## marcasite FeTe₂
LDA results
cell length a: 5.135 Å
length of lattice vector b: 6.114 Å
lattice parameter c: 3.804 Å
experimental value: a = 5.29, b = 6.27, c = 3.86 Å (on the paper's own axes)

## kamiokite (Fe₂Mo₃O₈)
r2SCAN results
cell length a: 5.776 Å
lattice parameter c: 9.934 Å
experimental value: a = 5.78, c = 10.061 Å (hexagonal polar, 275 K, neutron powder diffraction)